{"formula": "K3Sb7", "sg": "P63mc, no. 186", "xc": "DFT-HSE06", "theoretical band-gap energy [eV]": 1.8}
{"formula": "CeIr4B4", "sg": "P42/n, no. 86", "xc": "DFT-r2SCAN", "theoretical band-gap energy [eV]": 0.0}
{"formula": "Rb2Cu2TiS4", "sg": "P42/mcm, no. 132", "xc": "DFT-HSE06", "theoretical band-gap energy [eV]": 2.6, "experiment": "band gap 2.19 eV (optical absorption)"}
{"formula": "Rb2PdSb2", "sg": "Cmcm, no. 63", "xc": "HSE06 with spin-orbit coupling", "theoretical band-gap energy [eV]": 1.2}